Computed values

Compound & Space group & System & Theory & Remark & Result & lab value \\
\hline
Be$_4$MgS$_2$Se$_3$ & Imm2 & - & DFT-HSE06 & - & calculated lowest direct bandgap 3.509 eV & - \\
Sr3Ga3Ge2SbO14 & P321 & +1.5% biaxial strain in the (0001) plane & DD-RSH-CAM & - & calculated lowest direct bandgap 7.170 eV & - \\
Mg$_2$CdO$_3$ & P$\bar{3}$m1 & - & DFT-PBEsol & - & calculated lowest direct bandgap 2.210 eV & - \\
ordered In$_{0.25}$Al$_{0.75}$Sb & P3m1 & (11$\bar{2}$0)-plane biaxial strain: +1% & PBE0 & - & calculated lowest direct bandgap 1.825 eV; strain-induced change in total energy 2.122 meV/atom; average in-plane normal stress (+ tensile, − compressive) 1.101 GPa & - \\
MoV$_2$O$_8$ & Cmm2 & under uniaxial strain of +1% in the [100] direction & DFT-r2SCAN & - & calculated lowest direct bandgap 1.677 eV & - \\
Al$_3$GaPAs$_3$ & Amm2 & (001)-plane biaxial strain: +1.5% & M05-2X & - & calculated lowest direct bandgap 3.872 eV & - \\
NbTaSr$_2$O$_7$ & Cm & (001)-plane biaxial strain: -3% & B1WC & - & calculated lowest direct bandgap 5.786 eV & - \\
bismuth sulfobromide & P2$_1$/m & (100)-plane biaxial strain: +0.8% & evGW@r²SCAN & - & calculated lowest direct bandgap 3.110 eV & BiSBr (Pnma): smallest direct gap = 1.97 eV (nanostructure, diffuse reflectance) \\
tin nitride & R$\bar{3}$m & - & DFT-r2SCAN & - & calculated lowest direct bandgap 0.356 eV & Sn3N4 (γ, spinel, Fd-3m): band gap = 1.55 eV \\
Ca$_2$SrBaO$_2$S$_2$ & P3m1 & - & DFT-HSE06 & - & calculated lowest direct bandgap 4.336 eV & - \\
gallium selenide & P6$_3$/mmc & using the GaS cell parameters & PBE0 & - & calculated lowest direct bandgap 3.373 eV & unstrained GaSe (P63/mmc): smallest direct gap = 1.97 eV (powder, diffuse reflectance) \\
Mg$_2$Rb$_2$PSb & P4mm & - & GW (G0W0 from r²SCAN) & - & calculated lowest direct bandgap 2.170 eV & - \\
MgLiKSe$_2$ & I$\bar{4}$m2 & - & DFT-PBEsol & - & calculated lowest direct bandgap 2.578 eV & - \\
Ga$_3$AlRb$_4$Si$_2$Ge$_2$ & Imm2 & under uniaxial strain of +0.8% in the [001] direction & DFT-PBEsol & doubtful: the gap is so narrow that the bands may be crossed or inverted & calculated lowest direct bandgap 0.100 eV & - \\
epsilon-indium monoselenide & - & uniaxial ε_[11$\bar{2}$0] = +1.5%, ε$_⊥$ = 0 & HSE06+D3 & - & calculated lowest direct bandgap 1.100 eV; strain-induced change in total energy 1.364 meV/atom; σ (uniaxial, tension positive) 0.980 GPa & unstrained InSe (P-6m2): band gap = 1.31 eV (4 K, near-band-edge photoluminescence peak) \\
silver aluminium selenide & P$\bar{4}$m2 & (001)-plane biaxial strain: +0.75% & RS-DDH & - & calculated lowest direct bandgap 1.742 eV & unstrained AgAlSe2 (chalcopyrite, I-42d): band gap = 2.55 eV \\
MgZn4S3Se2 & R3m & - & DSH & - & calculated lowest direct bandgap 3.292 eV & - \\
Al$_3$GaSb$_3$As & Pmm2 & (100)-plane biaxial strain: +1.5% & PBE0-1/3 & - & calculated lowest direct bandgap 2.271 eV; strain-induced change in total energy 5.098 meV/atom; average in-plane normal stress (+ tensile, − compressive) 1.963 GPa & - \\
tetragonal silicon disulfide & - & (100)-plane biaxial strain: +0.8% & sX-LDA & - & calculated lowest direct bandgap 3.923 eV & - \\
Ca$_2$LiNTe & P4/mmm & - & revTPSS & - & calculated lowest direct bandgap 0.421 eV & - \\
AlCdRbBr$_6$ & P312 & - & DFT-HSE06 & - & calculated lowest direct bandgap 4.506 eV & - \\
zinc-blende AlAs & F-43m & -1% biaxial strain in the (111) plane & DD-r²SCANH & - & calculated lowest direct bandgap 3.219 eV & unstrained AlAs (zinc blende, F-43m): smallest direct gap = 3.03 eV (300 K) \\
AlGa$_2$Te$_3$ & C2/m & under uniaxial strain of +2.4% in the [010] direction & r²SCAN0 & - & calculated lowest direct bandgap 2.561 eV & - \\
PtLaAsO$_6$ & P312 & using the LaPtSbO$_6$ cell parameters & GW (G0W0 from HSE06) & - & calculated lowest direct bandgap 4.565 eV & - \\
ZrPtO4 & I41md & - & HSEsol & - & calculated lowest direct bandgap 2.810 eV; hole conductivity effective mass (directional harmonic mean) 1.467 m₀; isotropic shear modulus μ (Hill approximation) 89.04 GPa; modulus of elasticity (Hill average) 239.4 GPa; elastic stiffness c11 487.0 GPa; elastic stiffness c12 27.00 GPa & - \\
LuNbO4 & C2/m & on the lattice of GaNbO4 & DD-RSH-CAM & - & calculated lowest direct bandgap 6.822 eV & - \\
zinc cyanamide & I$\bar{4}$2d & under uniaxial strain of -1% in the [110] direction & DFT-HSE06 & - & calculated lowest direct bandgap 5.279 eV; strain-induced change in total energy 0.241 meV/atom; σ (uniaxial, tension positive) -0.597 GPa & - \\
ordered In$_{0.2}$Al$_{0.8}$N & I$\bar{4}$ & - & optB88-vdW & - & calculated lowest direct bandgap 2.957 eV & In0.2Al0.8N (alloy, P63mc): band gap = 4.24 eV (film, along c, 300 K, spectroscopic ellipsometry) \\
Al6PAs5 & C222 & - & DD-r²SCANH & - & calculated lowest direct bandgap 2.280 eV & - \\
Sr$_2$LiNa$_3$O$_4$ & Cm & (100)-plane biaxial strain: -1% & RS-DDH & - & calculated lowest direct bandgap 5.692 eV & - \\
calcium chromate & I4$_1$/amd & - & DFT-PBEsol & - & calculated lowest direct bandgap 2.227 eV & - \\
Au8SeF6 & R-3 & on the lattice of Au8SF6 & DFT-HSE06 & doubtful & calculated lowest direct bandgap 1.154 eV & - \\